DFT results

With MACE-MPA-0 (machine-learned potential), we obtain for SrPbLa2CoTe2O12 in R3 a Voigt–Reuss–Hill shear modulus of 41.10 GPa, an isotropic Young's modulus in the Voigt–Reuss–Hill (VRH) scheme of 108.5 GPa, a c11 of 179.8 GPa, a c12 of 101.2 GPa, a c13 of 56.88 GPa and a c33 of 137.2 GPa.

Calculations on KAgCl3 in C2/c with DFT-PBEsol yield a Voigt–Reuss–Hill shear modulus of 5.83 GPa, an isotropic Young's modulus in the Voigt–Reuss–Hill (VRH) scheme of 15.40 GPa, a relative total energy (R-3c phase taken as zero) of 38.30 meV/atom, a Poisson's ratio (Voigt–Reuss–Hill average) of 0.321, a polycrystalline longitudinal elastic wave velocity vl of 2.698 km s⁻¹ and a shear sound speed (polycrystalline) of 1.386 km s⁻¹.

With PET-MAD-S 1.6 (machine-learned potential), we obtain for HfIrIn5 in P4/mmm a Voigt–Reuss–Hill shear modulus of 29.44 GPa, an isotropic Young's modulus in the Voigt–Reuss–Hill (VRH) scheme of 79.48 GPa, a c11 of 135.7 GPa, a c12 of 54.68 GPa, a c13 of 70.28 GPa and a c33 of 133.9 GPa.

Calculations on AgInSb in R3m with PET-OMAD-S (machine-learned potential) yield a Voigt–Reuss–Hill shear modulus of 6.01 GPa, an isotropic Young's modulus in the Voigt–Reuss–Hill (VRH) scheme of 17.42 GPa, a c11 of 60.85 GPa, a c12 of 50.51 GPa, a c13 of 62.91 GPa and a c33 of 87.04 GPa.

Calculations on ordered Cs0.5Rb0.5H in P4/mmm with PET-MAD-S 1.6 (machine-learned potential) yield a Voigt–Reuss–Hill shear modulus of 12.17 GPa, an isotropic Young's modulus in the Voigt–Reuss–Hill (VRH) scheme of 28.79 GPa, a c11 of 47.74 GPa, a c12 of -0.97 GPa, a c13 of -0.76 GPa and a c33 of 45.82 GPa.

With PET-MAD-S 1.6 (machine-learned potential), we obtain for Cs3PSeS2 in Cm (Cm order with 33% unlike pairs) a Voigt–Reuss–Hill shear modulus of 6.75 GPa, an isotropic Young's modulus in the Voigt–Reuss–Hill (VRH) scheme of 17.57 GPa, a frequency of the highest optical mode at Γ in the computed cell of 442.4 cm-1, a ΔE relative to the Cm ordered structure (67% unlike pairs) of -0.010 meV/atom, a Poisson's ratio (Voigt–Reuss–Hill average) of 0.300 and a polycrystalline longitudinal elastic wave velocity vl of 2.493 km s⁻¹.

With PET-OMAD-S (machine-learned potential), we obtain for AgZn5 in P4/mmm a Voigt–Reuss–Hill shear modulus of 16.87 GPa, an isotropic Young's modulus in the Voigt–Reuss–Hill (VRH) scheme of 47.94 GPa, a c11 of 123.6 GPa, a c12 of 89.54 GPa, a c13 of 91.81 GPa and a c33 of 114.4 GPa.

With DFT (r2SCAN), we obtain for LaAsO3 in R3m a Voigt–Reuss–Hill shear modulus of 11.83 GPa, an isotropic Young's modulus in the Voigt–Reuss–Hill (VRH) scheme of 32.86 GPa, a c11 of 127.3 GPa, a c12 of 97.39 GPa and a c13 of 41.96 GPa.

Calculations on rock-salt SrO in Fm-3m with rigid-ion Morse (force field) yield a Voigt–Reuss–Hill shear modulus of 41.56 GPa, an isotropic Young's modulus in the Voigt–Reuss–Hill (VRH) scheme of 105.5 GPa, a c11 of 171.5 GPa, a c12 of 28.42 GPa, a c44 of 28.41 GPa and a Poisson's ratio (Voigt–Reuss–Hill average) of 0.269. When it is measured, the shear modulus is 58.7 GPa, the Young's modulus is 143 GPa (cubic, polycrystal, 293 K, isotropic average from single-crystal data), the C11 is 170 GPa (rocksalt), the C12 is 45 GPa (NaCl type, single crystal, 298 K, adiabatic), the C44 is 56 GPa and the Poisson's ratio is 0.235 (isotropic average of measured elastic constants).

With rigid-ion Morse (force field), we obtain for MgCo2O3 in C2/m a Voigt–Reuss–Hill shear modulus of 96.29 GPa, an isotropic Young's modulus in the Voigt–Reuss–Hill (VRH) scheme of 241.1 GPa, a Poisson's ratio (Voigt–Reuss–Hill average) of 0.252, a polycrystalline longitudinal elastic wave velocity vl of 7.256 km s⁻¹, a shear sound speed (polycrystalline) of 4.178 km s⁻¹ and a Debye temperature ΘD from the average sound velocity of 651.2 K.

Calculations on La3Ru2NiSn3 in P-62m with DFT-PBEsol (remark: doubtful: the cell is unstable against strain in DFT) yield a Voigt–Reuss–Hill shear modulus of 16.71 GPa, an isotropic Young's modulus in the Voigt–Reuss–Hill (VRH) scheme of 47.52 GPa, a c11 of 118.1 GPa, a c12 of 114.2 GPa, a c13 of 74.43 GPa and a c33 of 155.9 GPa.

With PET-MAD-S 1.6 (machine-learned potential), we obtain for Be2Ge2P3Sb in C2 (same cell size and shape as Be2Ge2P3As) a Voigt–Reuss–Hill shear modulus of 55.68 GPa, an isotropic Young's modulus in the Voigt–Reuss–Hill (VRH) scheme of 139.9 GPa, a Poisson's ratio (Voigt–Reuss–Hill average) of 0.256, a polycrystalline longitudinal elastic wave velocity vl of 6.266 km s⁻¹, a shear sound speed (polycrystalline) of 3.587 km s⁻¹ and a Debye temperature ΘD from the average sound velocity of 451.6 K.

With SevenNet-l3i5 (machine-learned potential), we obtain for Ru4NiAl5 in C2/m (same cell size and shape as Ru4NiSi5) a Voigt–Reuss–Hill shear modulus of 91.20 GPa, an isotropic Young's modulus in the Voigt–Reuss–Hill (VRH) scheme of 244.9 GPa, a Poisson's ratio (Voigt–Reuss–Hill average) of 0.343, a polycrystalline longitudinal elastic wave velocity vl of 6.945 km s⁻¹, a shear sound speed (polycrystalline) of 3.398 km s⁻¹ and a Debye temperature ΘD from the average sound velocity of 488.7 K.

With MEAM (force field), we obtain for FeCo4Ni8 in C2/m a Voigt–Reuss–Hill shear modulus of 88.79 GPa, an isotropic Young's modulus in the Voigt–Reuss–Hill (VRH) scheme of 231.7 GPa, a Poisson's ratio (Voigt–Reuss–Hill average) of 0.304, a polycrystalline longitudinal elastic wave velocity vl of 6.002 km s⁻¹, a shear sound speed (polycrystalline) of 3.182 km s⁻¹ and a Debye temperature ΘD from the average sound velocity of 474.8 K.

Calculations on BaCrPO6 in P312 with MACE-MPA-0 (machine-learned potential) yield a Voigt–Reuss–Hill shear modulus of 37.78 GPa, an isotropic Young's modulus in the Voigt–Reuss–Hill (VRH) scheme of 101.2 GPa, a c11 of 206.0 GPa, a c12 of 109.2 GPa, a c13 of 56.57 GPa and a c33 of 131.8 GPa.

With r²SCAN+rVV10, we obtain for ordered TiSe1.5Te0.5 in R3m a Voigt–Reuss–Hill shear modulus of 19.46 GPa, an isotropic Young's modulus in the Voigt–Reuss–Hill (VRH) scheme of 49.56 GPa, a c11 of 111.0 GPa, a c12 of 40.75 GPa, a c13 of 13.12 GPa and a c33 of 35.22 GPa.

With PET-OMat-S (machine-learned potential), we obtain for Mg6Cd2Zn4Te3Se9 in Pm a Voigt–Reuss–Hill shear modulus of 16.80 GPa, an isotropic Young's modulus in the Voigt–Reuss–Hill (VRH) scheme of 44.64 GPa, a Poisson's ratio (Voigt–Reuss–Hill average) of 0.328, a polycrystalline longitudinal elastic wave velocity vl of 3.926 km s⁻¹, a shear sound speed (polycrystalline) of 1.984 km s⁻¹ and a Debye temperature ΘD from the average sound velocity of 218.2 K.

With SevenNet-0+D3(BJ) (machine-learned potential), we obtain for NaAlSiO4 in I-4 a Voigt–Reuss–Hill shear modulus of 32.24 GPa, an isotropic Young's modulus in the Voigt–Reuss–Hill (VRH) scheme of 81.69 GPa, a c11 of 105.4 GPa, a c12 of 25.83 GPa, a c13 of 44.50 GPa and a c33 of 85.19 GPa. Measurements on NaAlSiO4 (nepheline, P63) find a shear modulus of 31.2 GPa (natural mineral, Vishnevya Mts) and a Young's modulus of 77.4 GPa (natural mineral, Vishnevya Mts).

With MACE-MPA-0 (machine-learned potential), we obtain for Hf5Ga4 in P6_3/mcm a Voigt–Reuss–Hill shear modulus of 58.13 GPa, an isotropic Young's modulus in the Voigt–Reuss–Hill (VRH) scheme of 148.4 GPa, a c11 of 203.0 GPa, a c12 of 87.74 GPa, a c13 of 56.29 GPa and a c33 of 194.2 GPa.

Calculations on ZrSn3SSe7 in P3m1 with SevenNet-l3i5+D3(BJ) (machine-learned potential) yield a Voigt–Reuss–Hill shear modulus of 15.74 GPa, an isotropic Young's modulus in the Voigt–Reuss–Hill (VRH) scheme of 40.11 GPa, a c11 of 89.25 GPa, a c12 of 33.69 GPa, a c13 of 13.58 GPa and a c33 of 25.25 GPa.

Calculations on In3Ag2Co2Sb3 in P3m1 (same cell size and shape as In3Cu2Co2Sb3) with PET-OMat-S (machine-learned potential) yield a Voigt–Reuss–Hill shear modulus of 28.23 GPa, an isotropic Young's modulus in the Voigt–Reuss–Hill (VRH) scheme of 77.87 GPa, a c11 of 136.5 GPa, a c12 of 97.92 GPa, a c13 of 89.20 GPa and a c33 of 140.1 GPa.

With PET-OMat-S (machine-learned potential), we obtain for Ru4PtCu3Al8 in Amm2 a Voigt–Reuss–Hill shear modulus of 80.58 GPa, an isotropic Young's modulus in the Voigt–Reuss–Hill (VRH) scheme of 207.1 GPa, a Poisson's ratio (Voigt–Reuss–Hill average) of 0.285, a polycrystalline longitudinal elastic wave velocity vl of 5.905 km s⁻¹, a shear sound speed (polycrystalline) of 3.238 km s⁻¹ and a Debye temperature ΘD from the average sound velocity of 450.5 K.

Calculations on TlGeP in P3m1 with PET-OMat-S (machine-learned potential) yield a Voigt–Reuss–Hill shear modulus of 27.04 GPa, an isotropic Young's modulus in the Voigt–Reuss–Hill (VRH) scheme of 67.94 GPa, a c11 of 84.87 GPa, a c12 of 27.57 GPa, a c13 of 22.37 GPa and a c33 of 104.8 GPa.

With SevenNet-0 (machine-learned potential), we obtain for In3Al4As4Sb3 in R3m a Voigt–Reuss–Hill shear modulus of 18.03 GPa, an isotropic Young's modulus in the Voigt–Reuss–Hill (VRH) scheme of 48.09 GPa, a c11 of 74.83 GPa, a c12 of 35.48 GPa, a c13 of 33.45 GPa and a c33 of 79.38 GPa.